LaNi3Cu2 (P6/mmm) (+1.2% biaxial strain in the (0001) plane) was studied in HSE06 hybrid DFT, where its N(E) within ~0.2 eV of EF equals 0.314 states/eV per atom, its strain energy equals 3.067 meV atom⁻¹ and its ⟨σ∥⟩ (tension positive) equals 2.697 GPa.

Within optB88-vdW, ordered AlP0.6As0.4 (No. 44) is found to have a formation energy of -0.7 eV atom⁻¹.

Within DFT (PBEsol), Mg2BiSbO6 (No. 148) is found to have an elastic tensor component C13 of 89.75 GPa, an elastic tensor component C33 of 243.1 GPa, an elastic tensor component C44 of 74.90 GPa, a νH of 0.275, a longitudinal sound speed in the polycrystalline material of 6.339 km/s and a transverse wave speed cT in a polycrystalline solid of 3.534 km/s.

dhcp Pd (+1.6% [11-20] uniaxial strain) was studied in DFT-LDA, where its N(E) within ~0.2 eV of EF equals 2.198 states/eV per atom and its avg. Fermi velocity vF equals 2.354 10⁵ m/s.

Li2GaBSe4 (No. 82) was studied in DFT (PBEsol), where its harmonic mean of the directional hole effective masses equals 0.423 mₑ, its isotropic shear modulus μ (Hill approximation) equals 21.16 GPa, its E_VRH equals 55.07 GPa, its elastic tensor component C11 equals 72.64 GPa and its elastic tensor component C12 equals 25.44 GPa.

Within MACE-MPA-0 (machine-learned potential), NaBiHf2O6 (No. 44) (+2% axial strain along [001] at fixed cross-section) (remark: without LO-TO splitting) is found to have a top zone-centre optical mode of 744 cm^-1.

Within r2SCAN meta-GGA, tetragonal LaVO4 (I41/amd) is found to have a bulk elastic modulus of 117 GPa. In the lab, LaVO4 (I41/amd) shows a bulk modulus of 93 GPa (nanostructure, high-pressure XRD).

Within HSE06 hybrid DFT, CaCdOS (No. 186) is found to have a computed band gap of 2.8 eV.

Within r2SCAN meta-GGA, Pb6STe5 (P-3m1) is found to have a formation energy of -0.5 eV atom⁻¹.

CaZnGa2Al (I-4m2) was studied in BLYP, where its formation energy equals -0.4 eV atom⁻¹.

Within r2SCAN meta-GGA, TaNb3PN3 (No. 8) is found to have an average distance from P to its 6 nearest neighbors of 2.423 Å and an average distance from N to its 6 nearest neighbors of 2.283 Å.

3R-MoSe2 (R3m) was studied in DFT-LDA, where its computed band gap equals 0.8 eV. Experimentally, MoSe2 (3-layer polytype, R3m) has an optical gap of 1.51 eV (nanostructure, 2 layers, photoluminescence).

Mg2ZnO3 (No. 187) (+2% biaxial strain parallel to (0001)) was studied in DFT (PBEsol), where its min. optical phonon freq. at Γ (imag. as negative) equals 105.8 cm^-1, its average lattice thermal conductivity at 300 K equals 23.18 W m-1 K-1, its in-plane (⊥ c) lattice thermal conductivity at 300 K equals 21.41 W m-1 K-1, its c-axis phonon thermal conductivity κph at T = 300 K equals 26.71 W m-1 K-1 and its κl,avg (300 K, no isotope scattering) equals 23.75 W m-1 K-1.

Ta3In (No. 123) was studied in PET-OMat-S (machine-learned potential) (remark: without LO-TO splitting), where its top zone-centre optical mode equals 182 cm^-1.

Within DFT (PBEsol), Sn3SSe2 (No. 12) is found to have a formation energy of -0.4 eV atom⁻¹.

LiSiNO (Pmmn) was studied in SCAN+rVV10 (remark: doubtful), where its harmonic mean of the directional hole effective masses equals 0.693 mₑ.